Calculated properties

Crystal	Space group	Case	Theory	Remark	Computed E_gap [eV]	experimental value
rock-salt NaBr	Fm-3m	-	DD-RSH-CAM with spin-orbit coupling	-	7.30	band gap = 7.5 eV (rock-salt, approximate)
ordered Sr₀.₅Ca₀.₅Al₂As₂	P3̄m1, no. 164	-	GW (G₀W₀@r²SCAN)	-	0.99	-
InSiTe3	R-3	-	DFT-HSE06	-	1.21	-
defect chalcopyrite In₂CdTe₄	-	-	GW (G₀W₀@r²SCAN)	-	1.87	band gap = 1.26 eV
double perovskite MnNiLa₂O₆	P2₁/c, no. 14	-	r²SCAN+U	-	1.79	band gap = 1.42 eV (monoclinic B-site ordered double perovskite, ceramic, UV-visible absorption)
CuLiF₄	Cmmm, no. 65	-	DFT-r2SCAN	-	1.24	-
Ga(NH3)F3	Aem2	-	r²SCAN+rVV10	-	6.34	-
Al₃FrO₅	C2/c, no. 15	-	DFT-r2SCAN	-	4.45	-
Nb₃In₂Br₉	C2/m, no. 12	-	DFT-HSE06	-	1.30	-
In₃Cu₃Se₄Br₄	P4̄, no. 81	-	r²SCAN+rVV10	-	0.61	-
Ta₂Sn₅InS₄	P6̄m2, no. 187	-	r²SCAN+rVV10	-	0.00	-
ordered CsBr₀.₅Cl₂.₅	Pmc2₁, no. 26	-	r²SCAN+rVV10	-	2.72	-
KBaP	P-62m	-	DFT-HSE06	-	1.31	-
HfCuNaSeS₂	Cmcm, no. 63	-	DFT-HSE06	-	1.24	-
rock salt CsH	Fm3̄m, no. 225	-	DFT-HSE06	-	3.27	band gap = 4.4 eV (at zero pressure)
NbOBr₂	C2, no. 5	start: r²SCAN	GW (G₀W₀@r²SCAN)	-	2.10	-
ordered Ge₀.₈Si₀.₂	I4₁/a, no. 88	-	DFT-HSE06	-	1.05	Ge0.8Si0.2 (diamond, random alloy, Fd-3m): band gap = 0.85 eV (300 K)
NaCl-type NdSe	-	-	r²SCAN+rVV10	4f levels left out	0.00	band gap = 0 eV (NaCl type, metallic, no gap)
ScOBr	Pmmn, no. 59	-	DFT-HSE06	-	4.81	-
alpha-BiB3O6	C2	-	an optimally tuned hybrid with spin-orbit coupling	-	6.41	band gap = 4.55 eV (single crystal)
YOBr	P4/nmm, no. 129	-	DFT-HSE06	-	5.61	-
CrNbSi	P6̄2m, no. 189	-	DFT-PBE	-	0.00	-
Na2TiO3	C2/c	-	DFT-HSE06	-	5.31	-
elpasolite LuLiCs₂Cl₆	-	-	DFT-HSE06	-	6.77	-